Sb2SSeTe (R3m)
functional: PBE+D3(BJ)
lattice constant a: 4.059 Å
lattice constant c: 28.20 Å
density: 5.970 g/cm³
mean distance to the nearest neighbour: 2.856 Å
shortest distance from S to its first shell of neighbours: 2.712 Å
longest distance from S to its first shell of neighbours: 2.712 Å

tetragonal Pd1 Ru1 (P4/mmm), on the lattice of NiRu
functional: PBE
density of states within about 0.2 eV of the Fermi level: 1.241 states/eV per atom
mean Fermi velocity: 4.906 10⁵ m/s
shear modulus (Hill average): 200.5 GPa
Young's modulus (Hill average): 529.5 GPa
elastic constant C11: 733.3 GPa
elastic constant C12: 324.4 GPa

trigonal Co2 Fe1 Si6 (P-3m1)
functional: SevenNet-l3i5 (machine-learned potential)
shear modulus (Hill average): 23.31 GPa
Young's modulus (Hill average): 67.07 GPa
elastic constant C11: 224.2 GPa
elastic constant C12: 166.2 GPa
elastic constant C13: 154.8 GPa
elastic constant C33: 242.5 GPa

monoclinic Pb6 S5 Se1 (C2/m), +1.5% biaxial strain in the (010) plane
functional: GLLB-SC
mean electron mass: 0.20 m_e

orthorhombic Si4 Ta1 Ti1 (Pmma)
functional: PBE
density of states within about 0.4 eV of the Fermi level: 0.364 states/eV per atom

trigonal ordered MoSe<sub>1.5</sub>Te<sub>0.5</sub> (P3m1), +1% uniaxial strain along [11-20]
functional: GW (G0W0@PBE)
remark: doubtful
calculated smallest direct gap: 1.494 eV
measured: MoSe1.5Te0.5 (alloy, P63/mmc): optical gap = 1.42 eV (1 layer, photoluminescence peak)

tetragonal Al1 Br2 Pd3 Ti2 (I-4m2), on the lattice of Ti2Pd3AlI2
functional: LDA
net moment: 0.01 μB/atom

smithsonite (ZnCO<sub>3</sub>)
functional: PBE
mean electron mass: 0.64 m_e

PbSnO3 (R32)
functional: PBE
energy of formation: -1.30 eV/atom

monoclinic ordered Fe<sub>2</sub>As<sub>0.5</sub>P<sub>0.5</sub> (P2<sub>1</sub>/m), spins ferromagnetic
functional: PBE
net moment: 0.99 μB/atom

alpha-Zn3P2 (P42/nmc), +1% biaxial strain in the (100) plane
functional: PBEsol
lattice constant c: 11.33 Å
density: 4.724 g/cm³
mean distance to the nearest neighbour: 2.348 Å
shortest distance from Zn to its first shell of neighbours: 2.314 Å
longest distance from Zn to its first shell of neighbours: 2.577 Å
strain normal to the (100) plane: -0.602 %
measured: unstrained Zn3P2 (tetragonal D5_9 type, P42/nmc): density = 4.55 g/cm³; unstrained Zn3P2 (tetragonal, P42/nmc): a = 8.097, c = 11.45 Å

tetragonal La1 Mg7 (P4/mmm)
functional: SevenNet-l3i5 (machine-learned potential)
energy of formation: -0.02 eV/atom

tetragonal Ca2 O6 Ru1 Ti1 (I4/m), on the lattice of Sr2TiRuO6
functional: PBE
density of states within about 0.2 eV of the Fermi level: 0.262 states/eV per atom
spin polarisation near the Fermi level: -96.92 %

tetragonal O4 P1 Sc1 (I-4)
functional: PBEsol
density: 1.787 g/cm³
mean distance to the nearest neighbour: 1.606 Å
lattice constant a: 5.684 Å
lattice constant c: 8.048 Å
mean distance from the Sc site to its 4 nearest neighbours: 1.948 Å
measured: O4 P1 Sc1 (tetragonal, I41/amd): density = 3.7 g/cm³

hexagonal Hf1 Re1 S2 Se2 (P-6m2), +2.4% biaxial strain in the (0001) plane
functional: LDA
density of states within about 0.2 eV of the Fermi level: 0.385 states/eV per atom

orthorhombic Al1 Cu1 Ti2 (Pmmm)
functional: PET-OMat-S (machine-learned potential)
bulk modulus: 114 GPa

trigonal Al1 Au1 Te2 (P-3m1)
functional: r²SCAN
density of states within about 0.2 eV of the Fermi level: 0.326 states/eV per atom
mean Fermi velocity: 6.192 10⁵ m/s

monoclinic In1 O3 Sc1 (C2/m)
functional: SevenNet-0 (machine-learned potential)
energy of formation: -2.53 eV/atom

trigonal Co1 Ni1 Ru1 Si6 (P3m1)
functional: PET-OMat-S (machine-learned potential)
bulk modulus: 151 GPa

HgF2 (Fm-3m)
functional: PET-OMAD-S (machine-learned potential)
volume: 14.1 Å³/atom
measured: volume = 14.17 Å³/atom (diffraction)

ScNbSe4 (P-6m2)
functional: optB88-vdW
density of states within about 0.2 eV of the Fermi level: 1.138 states/eV per atom

cubic Fe2 Ta1 Ti1 (Fm-3m)
functional: SevenNet-l3i5 (machine-learned potential)
energy of formation: -0.34 eV/atom

orthorhombic Ag1 S1 (Pnma)
functional: PBE
calculated band gap: 0.97 eV

InGaO3 (P63/mmc)
functional: HSE06
calculated smallest direct gap: 3.143 eV
measured: InGaO3 (β-Ga2O3 type, C2/m): band gap = 3.3 eV (approximate)